DFT results

Q: What does HSEsol give for Mg3CuRbTe4 (C2/m)?
A: The computed band gap is 2.72 eV.

Task: estimate the r2SCAN+rVV10 result for Au2Pd7Y3 (P4/mmm).
Answer: formation energy -0.88 eV per atom

Q: What does r2SCAN meta-GGA give for Sr4LaIr (I4/m)?
A: The magnetic moment is 0.00 μB per atom.

Task: estimate the r2SCAN, with independent particles result for Ni4TiHf3Ge4 (P-43m) (gap: own, wavelength: 365, period: 100, width: 30, height: 150).
Answer: film's refractive index n at 365 nm 4.01 and film's extinction coefficient k at 365 nm 2.53

Q: What does r2SCAN+rVV10 give for In2MgSe4 (R-3m)?
A: The formation energy is -0.91 eV per atom.

Task: estimate the r2SCAN meta-GGA result for AlInP2 (I212121).
Answer: shear modulus 42 GPa and Young's modulus 107 GPa

Q: What does r2SCAN meta-GGA give for a (001) slab of Ni2Fe (I41/amd)?
A: The surface energy is 2.44 J/m².

Task: estimate the r2SCAN meta-GGA result for PtBe5Te6 (P-4m2).
Answer: bulk modulus 64 GPa

Q: What does r2SCAN meta-GGA give for the (021) surface of InAlO3 (Pna21) (remark: may be polar)?
A: The surface energy is 1.52 J/m².

Task: estimate the r2SCAN meta-GGA result for BaAu5 (P6/mmm).
Answer: volume 22.3 Å³ per atom
As measured, it has a volume of 21.23 Å³/atom (diffraction).

Task: estimate the r2SCAN meta-GGA result for L12 Ni3Pd (Pm-3m).
Answer: shear modulus 80 GPa and Young's modulus 211 GPa

Task: estimate the r2SCAN+rVV10 result for CdB4N4 (P-6m2).
Answer: magnetic moment 0.00 μB per atom

Task: estimate the r2SCAN meta-GGA result for a (015) slab of TaHfP2 (Imm2).
Answer: surface energy 1.99 J/m²

Task: estimate the r2SCAN meta-GGA result for the (110) surface of V2C (P42/mnm).
Answer: work function 3.40 eV

Q: What does r2SCAN meta-GGA give for Ga2CuMn4 (I4/mmm)?
A: The magnetic moment is 0.00 μB per atom.

Task: estimate the r2SCAN meta-GGA result for the (100) surface of PtSnO4 (P-421m).
Answer: surface energy 1.76 J/m²

Q: What does r2SCAN+rVV10 give for Ba3Sb (C2/m)?
A: The plasma frequency along a is 0.86 eV, the plasma frequency along b is 0.55 eV, the plasma frequency along c is 0.66 eV and the highest plasma frequency of any direction is 0.87 eV.

Q: What does r2SCAN meta-GGA give for InZnON (Pca21)?
A: The density is 6.38 g/cm³, the energy above competing phases is 33 meV/atom and the cohesive energy is 3.71 eV/atom.

Task: estimate the r2SCAN meta-GGA result for AuPdH (P4/mmm).
Answer: bulk modulus 165 GPa

Q: What does r2SCAN+DMFT at 600 K with no U on the anions, paramagnetic, from the conductivity under 0.5 eV give for Ti2O3 (C2/c) (double counting: following, bands: r2scan, kelvin: 600, wavelength: 633) (remark: as a metal, which may be false)?
A: The plasma energy of the conductivity under 0.5 eV by DMFT is 2.69 eV.

Q: What does r2SCAN meta-GGA give for CaFeO3 (Pnma)?
A: The bulk modulus is 162 GPa.

Q: What does HSE06, of the electrons alone, at long wavelengths give for Nb2Ti2LaLi3O12 (Pn-3)?
A: The birefringence is 0.000 and the refractive index is 2.294.

Task: estimate the r2SCAN+rVV10 result for Li2Nb2Rh2TlIn (P-4m2).
Answer: shear modulus 65 GPa and Young's modulus 172 GPa

Q: What does HSE06 hybrid DFT give for GeSiB7As7 (Pmm2)?
A: The computed least direct gap is 0.83 eV, the density is 5.03 g/cm³ and the energy above competing phases is 121 meV/atom.

Task: estimate the r2SCAN+rVV10 result for Tl2GeS4 (P21/c).
Answer: bulk modulus 20 GPa

Q: What does HSEsol give for Cs2P4O11 (P21212)?
A: The magnetic moment is 0.00 μB per atom.

Task: estimate the r2SCAN meta-GGA result for Cs5TlSc2B4O12 (P-3m1).
Answer: bulk modulus 63 GPa

Task: estimate the r2SCAN meta-GGA result for a (411) slab of Pb3GeO4 (I-43m) (another cut) (remark: perhaps lowered by a distortion).
Answer: surface energy 0.11 J/m²

Q: What does r2SCAN meta-GGA give for OsNb4Ge3 (I4/mcm)?
A: The formation energy is -0.38 eV per atom.

Q: What does DFT (PBEsol) give for TaGeSb (P4/nmm)?
A: The bulk modulus is 141 GPa.

Task: estimate the r2SCAN meta-GGA result for a (100) slab of Be2Ge5N8 (C2/m).
Answer: ionization energy 5.78 eV

Q: What does r2SCAN meta-GGA give for MgS (P42/mnm)?
A: The formation energy is -1.63 eV per atom.
As measured, MgS (Fm-3m) has a formation enthalpy of -347 kJ/mol, or -1.8 eV/atom (298 K).